Calculated properties

compound	space group	system	theory	remark	result	experiment
KP2O5F	P1	-	r²SCAN	-	magnetization M 0.00 μ_B/atom	-
LiScCl3	Fddd	-	r²SCAN	-	volume 20.9 A^3/atom	-
C2H5SBr	P21	-	r²SCAN+D4	-	heat of formation -0.14 eV atom⁻¹	-
Hg5O4I2	C2/m	-	r²SCAN+D4	-	magnetization M 0.00 μ_B/atom	-
CuBr2 (copper(II) bromide)	C2/m	-	rev-vdW-DF2	-	magnetization M 0.00 μ_B/atom	-
MgPo (magnesium polonide)	P42/mnm	-	HSEsol	-	volume 37.7 A^3/atom	-
AgMnF3	C2/m	-	r²SCAN+U	the magnetic order is undecided	highest magnetic moment on any atom 4.19 Bohr magnetons; Js 0.00 T; energy gain of the FM state over the most stable alternative spin configuration -0.4 meV per magnetic atom	-
cubic perovskite RbPdF3	-	-	r²SCAN	-	highest magnetic moment on any atom 1.22 Bohr magnetons; Js 0.00 T; energy gain of the FM state over the most stable alternative spin configuration -385 meV per magnetic atom	-
Ti2InC MAX phase	-	-	r²SCAN+rVV10	-	bulk modulus B0 142 GPa	bulk modulus = 148 GPa (211 MAX phase, hexagonal, powder, 300 K, high-pressure synchrotron XRD in DAC)
Y2Th5O13	P1	compare: mixture	PBE against the same mixture	-	formation energy from competing phases (GGA-PBE) 54 meV per atom	-
ZnTh2TiP2N8	C2	-	PBEsol	-	volumetric mass density 7.45 g/cm³	-
HfBBi	P63/mmc	spin polarisation off	r²SCAN+rVV10	-	volume 18.6 A^3/atom	-